Task: estimate the DD-r²SCANH result for CH7Ga3O (space group P-1, triclinic).
Answer: calculated E_gap 4.90 eV

Q: What does PBEsol give for Ba2SbBr (space group R-3m) (remark: doubtful: two programs disagree under PBEsol)?
A: The average volume per atom is 40.5 Å³ per atom.

Task: estimate the TASK result for Cd2MgTe3 (space group C2, monoclinic) (under +1.5% shear between [100] and [010]).
Answer: direction-averaged hole mass m_h (harmonic mean) 0.427 m_0

Task: estimate the HSE06 result for FeIrMn4Ta2 (space group Pm, monoclinic) (remark: not the ground state; doubtful: it includes the strain energy of another functional's geometry).
Answer: formation energy from the elements 0.32 eV atom⁻¹

Task: estimate the HISS result for 3R-CS2Ta2 ((0001) biaxial strain, ε = +3%).
Answer: DOS near E_F (about ±0.2 eV) 0.228 states/eV per atom

Q: What does r2SCAN give for AlAsIn2N2 (space group Cm, monoclinic)?
A: The calculated E_gap is 0.00 eV.

Task: estimate the r²SCAN-L result for Mo (space group Im-3m, cubic).
Answer: DOS near E_F (about ±0.2 eV) 0.627 states/eV per atom and ⟨v_F⟩ 7.764 10⁵ m/s

Task: estimate the PET-MAD-S 1.6 (machine-learned potential) result for ordered Sc4.5In1.5N (space group P-3m1, trigonal) (remark: without LO-TO splitting).
Answer: ω_max(Γ) 458 1/cm

Q: What does r2SCAN give for ordered SrAu5Al0.5Ga0.5 (space group P-4m2, tetragonal)?
A: The calculated E_gap is 0.00 eV.

Task: estimate the PBEsol result for GeNi3Pd3Si5 (space group P4mm, tetragonal) (uniaxial strain ε = -3.6% along [110]).
Answer: average volume per atom 12.7 Å³ per atom

Experiment gives C8H8N18O8 (P-1) a = 7.539, b = 7.872, c = 7.974 Å (single crystal, 85 K, single-crystal X-ray diffraction, on the paper's own axes).
Task: estimate the HSE06+D3 result for C8H8N18O8 (space group P-1) (-1% biaxial strain in the (001) plane).
Answer: lattice parameter a 7.529 angstrom, lattice parameter b 7.885 angstrom, lattice constant c 7.970 angstrom, density ρ 1.860 g/cm³, mean nearest-neighbour distance 1.191 angstrom and shortest O–neighbor distance in the first coordination shell 1.216 angstrom

Task: estimate the SevenNet-l3i5 (machine-learned potential) result for Ag2CuNiSn4 (space group C2/m, monoclinic) (remark: without LO-TO splitting).
Answer: ω_max(Γ) 184 1/cm

Task: estimate the TASK result for ordered NbVS2.5Se1.5 (space group P3m1, trigonal) (under an applied pressure of 3 GPa).
Answer: net spin moment 0.19 μB per atom

Q: What does r²SCANh give for Al2InPo4Tl (space group P4/mcc, tetragonal) (remark: doubtful: it includes the strain energy of another functional's geometry)?
A: The relative energy E_rel (reference: I422 ordering) is -0.678 meV/atom.

Task: estimate the HSE06 result for Al4Pt2TiW (space group Pmm2, orthorhombic) ((001) biaxial strain, ε = -3%).
Answer: calculated E_gap 0.00 eV

Task: estimate the r2SCAN result for In7AlSb8 (space group Amm2) (-2% uniaxial strain along [010]).
Answer: strain energy per atom 2.832 meV/atom and longitudinal stress in uniaxial tension (+) or compression (−) -1.334 GPa

Q: What does PET-OMat-S (machine-learned potential) give for Te4V2Zr (space group C2/m, monoclinic) (remark: not the ground state)?
A: The compression modulus is 46 GPa.

Q: What does PBEsol give for Ag3Au2 (space group P2/m, monoclinic)?
A: The formation energy from the elements is -0.05 eV atom⁻¹.

Q: What does PBEsol give for TaMoCN (space group P3m1) (P3m1 order with 6% unlike pairs)?
A: The formation energy from the elements is -0.60 eV atom⁻¹.

Task: estimate the TASK result for Ba2In2O5 (space group Ima2, orthorhombic) (uniaxial strain ε = +2% along [010]).
Answer: effective mass of electrons 0.32 m_0

Q: What does HSE06 give for Cu4S6SnZr (space group Cm, monoclinic)?
A: The calculated E_gap is 1.05 eV.

Task: estimate the PBEsol result for Ca2GaIrO6 (space group C2/m, monoclinic) (+1.5% biaxial strain in (010), no Poisson relaxation).
Answer: net spin moment 0.17 μB per atom

Q: What does MACE-MPA-0 (machine-learned potential) give for ordered Na0.5K0.5InO (space group Cm, monoclinic)?
A: The lowest ω_opt(Γ) (< 0 if imaginary) is 59.19 1/cm.

Q: What does HSE06 give for Mo8Pd (space group I4/mmm)?
A: The formation energy from the elements is 0.14 eV atom⁻¹.